crystal, space group, system, functional, remark, atomic volume [Å³ per atom], experiment
tetragonal URu₂Si₂ (uranium ruthenium silicide), I4/mmm, -, DFT-PBEsol, not the ground state, 16, volume = 16.32 Å³/atom (diffraction)
beta-NiAs₂, -, "(001) biaxial strain, ε = +0.75%", DFT-r2SCAN, -, 16, unstrained NiAs2 (Pnnm): volume = 16.29 Å³/atom (diffraction)
HfZrN2O, I4mm, -, MS-B86bl, -, 18, -
monoclinic intermetallic La₂Pd₄Pt₂Al, C2/m, uniaxial strain ε = +2.4% along [001], CHGNet 0.3.0 (machine-learned potential), -, 20, -
trigonal InGa₄AlN₆ (indium gallium aluminum nitride), P3, -, DFT-PBEsol, -, 12, -
Ga3Al5PAs7, R3m, -, GFN1-xTB (tight binding), -, 22, -
tetragonal BaLa₂FeS₅ (barium lanthanum iron sulfide), I4/mcm, opposite spins on successive (101) layers, DFT-PBEsol, -, 23, -
Rh2Pd3, R-3m, -0.8% uniaxial strain along [1-100], PET-OMat-S (machine-learned potential), -, 15, -
trigonal VTiCSi, P-3m1, uniaxial strain ε = -0.8% along [0001], DFT-PBEsol, -, 12, -
monoclinic CsRbOsO₄ (cesium rubidium osmium oxide), C2, -, DFT-r2SCAN, -, 27, -
orthorhombic intermetallic Fe₂PdNi₅, Pbam, -, EAM (force field), -, 12, -
CuAgCdSnSe2Te2, P1, -, DFT-r2SCAN, -, 29, -
cubic Ti₃InN (titanium indium nitride), Pm-3m, "(111) biaxial strain, ε = +2.4%", PBEsol+U, -, 15, -
orthorhombic Ta₃ZnN (tantalum zinc nitride), Cmcm, at 4 GPa, HISS, -, 14, -
monoclinic Al₂InScCu₄S₄Se₄, C2, "(100) biaxial strain, ε = +2%", CHGNet 0.3.0 (machine-learned potential), -, 22, -
orthorhombic intermetallic Ta₃Hf₂W₃, Immm, -, PET-OMat-S (machine-learned potential), -, 18, -
B2 CoAl, Pm-3m, -, vdW-DF-cx, -, 11, -
Ti2Mn2Ni2GaAl, P-4m2, -, PET-OMat-S (machine-learned potential), -, 13, -
rhombohedral ZnSiCl₆, R-3, -, DFT-r2SCAN, -, 20, -
tetragonal intermetallic TiNbCu₈, P4/m, -, DFT-r2SCAN, -, 13, -
Cd7S5SeTe, R3m, -, DFT-PBEsol, -, 21, -
zinc-blende PbTe, -, -, r²SCAN+D3(BJ), -, 47, "PbTe (Fm-3m): volume = 33.61 Å³/atom (298 K, diffraction)"
rhombohedral Ge₂STe, R3m, "(0001) biaxial strain, ε = -1.5%", DFT-PBEsol, -, 22, -
hexagonal intermetallic UAu₂, P6/mmm, -, HISS, not the ground state; doubtful: it relaxed to a cell whose proportions differ from the given one's by over 8%, 21, volume = 20.31 Å³/atom (diffraction)
orthorhombic C₅H₇Br₂N₅, Pnma, -, r²SCAN+D3(BJ), -, 12, -
HfTi4C5, R-3m, -1.5% uniaxial strain along [11-20], PET-OMat-S (machine-learned potential), -, 11, -
monoclinic tetrathiafulvalene (C₆H₄S₄), -, "(001) biaxial strain, ε = +1.5%", r²SCAN+D4, -, 14, "unstrained C6H4S4 (P21/c): volume = 14.38 Å³/atom (290 K, diffraction)"
rhombohedral Bi₂Se₃ (bismuth selenide), R-3, -, SevenNet-l3i5 (machine-learned potential), -, 33, Bi2Se3 (R-3m): volume = 28.38 Å³/atom (diffraction)
orthorhombic CuAsS, Pbcn, -, DFT-PBEsol, -, 19, "CuAsS (Pnma): volume = 19.35 Å³/atom (298 K, diffraction)"
tetragonal ZrTa₂C₃ (zirconium tantalum carbide), I4/mmm, uniaxial strain ε = +2.4% along [100], DFT-r2SCAN, -, 12, -
KInSe2, I-42d, -, PET-OMAD-S (machine-learned potential), -, 32, KInSe2 (C2/c): volume = 31.17 Å³/atom (diffraction)
orthorhombic Bi₂WO₆ (bismuth tungsten oxide), Aea2, "(001) biaxial strain, ε = -3%", PET-OMat-S (machine-learned potential), -, 14, unstrained Bi2WO6 (Pca21): volume = 13.55 Å³/atom (diffraction)